{"compound": "InF3", "space_group": "R-3c", "system": "started as R32", "method": "PBE+D3(BJ)", "remark": "doubtful: it includes the strain energy of another functional's geometry", "energy relative to the R-3c phase [meV/atom]": -0.01}
{"compound": "rubidium copper telluride (RbCu4Te3)", "space_group": "P4/mmm, tetragonal", "method": "PBEsol", "average volume per atom [Å³/atom]": 23.0}
{"compound": "gallium nitride (GaN)", "system": "uniaxial strain ε = +1% along [11-20]", "method": "GFN1-xTB (tight binding)", "average volume per atom [Å³/atom]": 13.0, "experiment": "unstrained GaN (P63mc): volume = 11.52 Å³/atom (diffraction)"}
{"compound": "NaH", "space_group": "Fm-3m", "method": "LDA", "hole effective mass (harmonic mean over directions) [m₀]": 1.366}
{"compound": "GeAs2STe3", "space_group": "R3m", "method": "rev-vdW-DF2", "formation energy [eV per atom]": -0.07}
{"compound": "zirconium molybdenum silicide (ZrMoSi2)", "space_group": "Pmm2, orthorhombic", "method": "LDA", "lowest zone-center optical phonon frequency (negative if imaginary) [cm^-1]": 165.2}
{"compound": "Au2O2Se", "space_group": "I4/mmm, tetragonal", "system": "fixed Bi2O2Se cell", "method": "PBEsol", "nearest-neighbor distance averaged over all atoms [Å]": 2.414, "average of the 4 shortest interatomic distances from the Au site [Å]": 2.157}
{"compound": "tungsten rhenium selenide (WReSe4)", "space_group": "P-6m2, hexagonal", "system": "external pressure of 3 GPa", "method": "r²SCAN+rVV10", "net magnetization [μB/atom]": 0.12}
{"compound": "ZrTiS3O", "space_group": "Amm2, orthorhombic", "method": "r2SCAN", "remark": "doubtful", "density of electronic states g(E) within roughly 0.2 eV on either side of the Fermi level [states/eV per atom]": 0.057}
{"compound": "ordered Sn0.5Ge0.5Te", "space_group": "R-3m, rhombohedral", "system": "under biaxial strain of +1.2% in the (0001) plane", "method": "LDA", "average volume per atom [Å³/atom]": 28.7}
{"compound": "Pd-In-Bi compound Pd2InBi", "space_group": "Pmn21, orthorhombic", "method": "PET-OMAD-S (machine-learned potential)", "average volume per atom [Å³/atom]": 19.4}
{"compound": "MoW2GeSi5", "space_group": "Cm, monoclinic", "system": "under biaxial strain of +3% in the (001) plane", "method": "PET-OMAD-S (machine-learned potential)", "energy relative to the unstrained structure [meV/atom]": 35.98, "half-trace of the in-plane stress tensor (compression negative) [GPa]": 13.19}
{"compound": "Sn2GeSi", "space_group": "Pmm2", "system": "+1% uniaxial strain along [001]", "method": "PBE", "energy relative to the unstrained structure [meV/atom]": 0.540, "applied uniaxial stress (σ > 0 for tension) [GPa]": 0.611}
{"compound": "WGeSiO6", "space_group": "P2, monoclinic", "system": "external pressure of 6 GPa", "method": "rev-vdW-DF2", "a-axis length [Å]": 5.260, "b lattice parameter [Å]": 4.344, "c-axis length [Å]": 5.784, "density ρ [g/cc]": 4.940, "nearest-neighbor distance averaged over all atoms [Å]": 1.682, "shortest center-to-vertex distance in the W coordination polyhedron [Å]": 1.748}
{"compound": "HfTiSe2Te2", "system": "sheet, +1.2% uniaxial strain in its plane, at right angles to a shortest lattice vector", "method": "PBE", "work function φ [eV]": 4.95}
{"compound": "Bi5SbSeTe8", "system": "freestanding sheet, biaxially strained in plane by +2%", "method": "r2SCAN", "ionization potential [eV]": 5.56}
{"compound": "RuPBr", "space_group": "P-6m2, hexagonal", "system": "external pressure of 1 GPa", "method": "rVV10", "computed band gap [eV]": 0.00}
{"compound": "LaAgSb2", "space_group": "P4/nmm", "system": "+2.4% biaxial strain in the (100) plane, other dimensions held", "method": "r2SCAN", "nearest-neighbor distance averaged over all atoms [Å]": 3.073, "shortest center-to-vertex distance in the Sb coordination polyhedron [Å]": 2.900, "maximum distance from Sb to its first-shell neighbors [Å]": 3.506}
{"compound": "Al2Ga4P5As", "space_group": "Cm, monoclinic", "system": "under biaxial strain of -1% in the (001) plane", "method": "PBEsol", "average volume per atom [Å³/atom]": 20.4}
{"compound": "magnesium aluminum zirconium oxide (MgAl2ZrO6)", "space_group": "R32, rhombohedral", "method": "HSE06@PBE", "computed minimum direct energy gap [eV]": 5.614}
{"compound": "ordered InAs0.5Sb0.5", "space_group": "C222, orthorhombic", "system": "uniaxial strain ε = -0.5% along [100]", "method": "LDA", "density of electronic states g(E) within roughly 0.2 eV on either side of the Fermi level [states/eV per atom]": 0.390, "energy relative to the unstrained structure [meV/atom]": 0.119, "applied uniaxial stress (σ > 0 for tension) [GPa]": -0.334}
{"compound": "dyscrasite (Ag3Sb)", "space_group": "Pmm2, orthorhombic", "system": "uniaxial strain ε = -1% along [001]", "method": "r²SCAN+rVV10", "density of electronic states g(E) within roughly 0.2 eV on either side of the Fermi level [states/eV per atom]": 0.271, "mean Fermi velocity ⟨v_F⟩ [10⁵ m/s]": 9.649, "energy relative to the unstrained structure [meV/atom]": 0.292, "applied uniaxial stress (σ > 0 for tension) [GPa]": -0.442}
{"compound": "barium gallium tantalum oxide (Ba2GaTaO6)", "space_group": "P4/mmm, tetragonal", "method": "PBE", "hole effective mass (harmonic mean over directions) [m₀]": 1.447}
{"compound": "In3TeSeS", "space_group": "Cm, monoclinic", "method": "LDA", "electron band mass [m₀]": 0.10}